Simulation summary

| formula | symmetry | case | method | remark | result | experiment |
|---|---|---|---|---|---|---|
| In2Ga3P3Te2Se | Pmm2 | - | SCAN | doubtful: it includes the strain energy of another functional's geometry | energy of mixing from In2Ga3P3Se3 and In2Ga3P3Te3 in the Pmm2 structure 8.218 meV/atom | - |
| NaCuC2 (sodium copper carbide) | P4/mmm | - | LDA+SOC | - | volume 16 Å³/atom | - |
| BaSrAuBi intermetallic | F-43m | - | LDA | without LO-TO splitting | top optical phonon 108 cm-1 | - |
| RuCo3Ni2 intermetallic | P3m1 | - | PET-OMat-S (machine-learned potential) | - | elastic constant C44 82.90 GPa; Poisson's ratio (Hill average) 0.286; longitudinal speed of sound in a polycrystal 5.832 km/s; transverse speed of sound in a polycrystal 3.190 km/s; elastic Debye temperature 469.7 K | - |
| BaSrAgBi intermetallic | F-43m | +4.5% biaxial strain in the (111) plane, other dimensions held | PBEsol | - | energy relative to the unstrained cell 28.94 meV/atom; mean in-plane stress, positive in tension 2.776 GPa | - |
| LiNaAg2Se2 | P-3m1 | - | r²SCAN | - | energy of formation -0.7 eV/atom | - |
| Ti2Rh intermetallic | I4/mmm | -0.5% biaxial strain in the (100) plane | HSE06 | - | volume 15 Å³/atom | - |
| LaAlTa2O8 (lanthanum aluminum tantalum oxide) | P2/m | - | r²SCAN+rVV10 | doubtful | mean electron mass 1.02 m_e | - |
| B3PSb2 | P3m1 | - | PET-OMat-S+D3(BJ) (machine-learned potential) | - | lowest optical phonon at the zone centre (negative if imaginary) 60.11 cm⁻¹ | - |
| InGaZnO4 | R3m | at 10 GPa | HSE06 | - | calculated smallest direct gap 3.257 eV | InGaZnO4 (R-3m) at ambient pressure: band gap 3.5 eV (single crystal) |
| alpha-VIr | Cmmm | -0.5% uniaxial strain along [100] | r²SCAN | - | lattice constant a 5.715 Å; lattice constant b 6.745 Å; lattice constant c 2.813 Å; density 14.90 g/cm³; mean distance to the nearest neighbour 2.482 Å; shortest distance from Ir to its first shell of neighbours 2.640 Å | VIr (Cmmm): a = 5.791, b = 6.756, c = 2.796 Å (diffraction, on the paper's own axes) |
| Mg2GaPN4 | Pmn2_1 | +0.8% biaxial strain in the (001) plane | r²SCAN | without LO-TO splitting | top optical phonon 931 cm-1 | - |
| CsInS2 (cesium indium sulfide) | I4/mcm | - | PBEsol | - | bulk modulus 24 GPa | - |
| GeSiCSn | Cc | at 5 GPa | PBEsol | - | lowest optical phonon at the zone centre (negative if imaginary) 88.34 cm⁻¹ | - |
| Al4N3P | Pm | - | PBEsol | - | lowest optical phonon at the zone centre (negative if imaginary) 151.7 cm⁻¹ | - |
| RuO2 | P42/mnm | +3% biaxial strain in the (110) plane | r²SCAN | - | phonon-limited resistivity at 300 K 33 μΩ cm | unstrained RuO2 (P42/mnm): resistivity 50 μΩ cm (approximate value) |
| Ga2AlP3 | P3m1 | on the lattice of Ga2AlAs3 | HSE06 | - | calculated smallest direct gap 1.848 eV | - |
| ferroelectric lithium tantalate | - | -0.8% biaxial strain in the (10-10) plane | evGW0@r²SCAN | - | calculated band gap 5.9 eV | unstrained LiTaO3 (R3c): band gap 4.71 eV (UV absorption edge) |
| Li2YSbTe2Se2 | P2/m | - | r²SCAN+D3(BJ)-ATM | doubtful: it includes the strain energy of another functional's geometry | energy of mixing from Li2YSbTe4 and Li2YSbSe4 in the P2/m structure 48.73 meV/atom | - |
| Be2SbN3 | Cmc2_1 | - | HSE06 | - | calculated smallest direct gap 3.153 eV | - |
| BaAu2O4 | I41/a | +2.4% uniaxial strain along [001] | r²SCAN | - | mean transverse strain -1.015 % | - |
| ordered Mg0.5Zn0.5O | P-4m2 | - | SCAN | - | calculated smallest direct gap 2.173 eV | Mg0.5Zn0.5O (alloy, P63mc): band gap 4.5 eV (film) |
| ScY2Ga2N5 (scandium yttrium gallium nitride) | R3m | on the lattice of ScIn2Ga2N5 | MN12-SX | - | calculated band gap 2.8 eV | - |
| HfSi2 (hafnium disilicide) | P6_222 | - | MACE-MPA-0 (machine-learned potential) | - | lowest optical phonon at the zone centre (negative if imaginary) 95.92 cm⁻¹ | - |
| Ba2Ta2Se2OF2 | I4/mmm | - | PBEsol+SOC | - | calculated band gap 0.0 eV | - |
| 15R-zinc sulfide | - | +3% biaxial strain in the (0001) plane | Stillinger-Weber (force field) | - | volume 20 Å³/atom | unstrained ZnS (15-layer polytype, R3m): volume 19.85 Å³/atom (diffraction) |
| Li2PtO3 | C2/m | - | r²SCAN | without LO-TO splitting | top optical phonon 606 cm-1 | - |
| PF5 (phosphorus pentafluoride) | P6_3/mmc | at 1 GPa | rVV10 | - | calculated smallest direct gap 6.927 eV | - |
| InPS3 | Cmc2_1 | - | rVV10 | - | energy of formation -0.4 eV/atom | - |
| ordered SrNiSi0.5Ge2.5 | Amm2 | - | r²SCAN | - | energy of formation -0.5 eV/atom | - |
| Pt2CuAl intermetallic | Cmmm | - | r²SCAN | - | density 14.46 g/cm³; mean distance to the nearest neighbour 2.642 Å; lattice constant a 5.607 Å; lattice constant b 6.916 Å; lattice constant c 2.848 Å; shortest distance from Pt to another atom 2.642 Å | - |
| SrAg2P2 (strontium silver phosphide) | I4/mmm | on the lattice of SrPd2P2 | LAK | - | calculated band gap 0.0 eV | - |